Computed values

Within HSE, K4Tl8La4SeS11 (#6) is found to have a calculated electronic band gap of 2.21 eV.

LiAlGe (F-43m) (start: HSE06) was studied in GW (G₀W₀@HSE06), where its calculated electronic band gap equals 0.75 eV.

Hg3V2O6 (#2) was studied in an optimally tuned hybrid with spin-orbit coupling, where its calculated electronic band gap equals 2.34 eV.

Sc3BN (#164) was studied in r²SCAN, where its calculated electronic band gap equals 0.00 eV.

Ge3N4 (#220) was studied in HSE, where its calculated electronic band gap equals 3.42 eV.

K2O (P-3m1) was studied in HSE06+D3, where its calculated electronic band gap equals 2.72 eV.

BiTiTaO6 (#33) was studied in HSEsol, where its calculated electronic band gap equals 3.81 eV.

In experiments on Cd0.75Hg0.25Te (alloy, F-43m), the optical gap is 1.15 eV (film, electrodeposited as x = 0.72, annealed at 300 C with Hg loss, optical absorption). Within HSE, HgCd3Te4 (#215) is found to have a calculated electronic band gap of 1.12 eV.

Within HSE, CaMnNH (#11) is found to have a calculated electronic band gap of 1.50 eV.

Within HSE, CuGeSiAs3 (Cc) is found to have a calculated electronic band gap of 0.48 eV.

Within G0W0 with spin-orbit coupling, α-SrBr2 is found to have a calculated electronic band gap of 6.80 eV.

Within DD-r2SCANH with spin-orbit coupling, K3InP2 (#72) is found to have a calculated electronic band gap of 2.10 eV.

MgGa2GeSb4 (#82) was studied in HSE, where its calculated electronic band gap equals 0.29 eV.

Mn2Ti3GeO12 (#12) was studied in r2SCAN+U, where its calculated electronic band gap equals 1.17 eV.

SiPO3N (#1) was studied in GW (G₀W₀@r2SCAN), where its calculated electronic band gap equals 8.58 eV.

Within HSE, Si3P4 (C2/m) is found to have a calculated electronic band gap of 1.26 eV.

Within HSE, MgBeS2 (#122) is found to have a calculated electronic band gap of 4.18 eV.

Within r²SCAN, TbAlB4 (Pbam) (remark: 4f levels left out) is found to have a calculated electronic band gap of 0.00 eV.

YbIr4Ge2P10 (#12) was studied in HSE, where its calculated electronic band gap equals 0.10 eV.

ZnGa4Se5 (#164) was studied in HSE06+D3, where its calculated electronic band gap equals 1.55 eV.

SrZrSeS2 (Pnma) was studied in r2SCANh, where its calculated electronic band gap equals 1.80 eV.

In the lab, MgMoO4 (C2/m) shows a band gap of 4.97 eV (single crystal, optical absorption edge). Within r2SCAN+U, β-MgMoO4 is found to have a calculated electronic band gap of 4.15 eV.

Within HSE, Cd2InAsS2 (#36) is found to have a calculated electronic band gap of 1.56 eV.

Within HSE, RbTlAl2O4 (#61) is found to have a calculated electronic band gap of 4.07 eV.

HgCdAsI (#33) was studied in r2SCAN+rVV10, where its calculated electronic band gap equals 1.88 eV.

Within HSE, CuAg2Ge2Si3P6 (I-42m) is found to have a calculated electronic band gap of 0.84 eV.

Within HSE, GaVO4 (#63) is found to have a calculated electronic band gap of 4.75 eV.

Within evGW0, KNbS2 (#194) is found to have a calculated electronic band gap of 1.41 eV.

In3GaO6 (#146) was studied in HSE, where its calculated electronic band gap equals 3.06 eV.

NaCuAl2Te4 (I-42m) was studied in DD-r2SCANH with spin-orbit coupling, where its calculated electronic band gap equals 1.80 eV.

Within HSE06+D3, ZnGa2SnP4 (I-4) is found to have a calculated electronic band gap of 1.91 eV.

Within r²SCAN, Sr2Mg4InGa2AlN8 (#10) is found to have a calculated electronic band gap of 2.07 eV.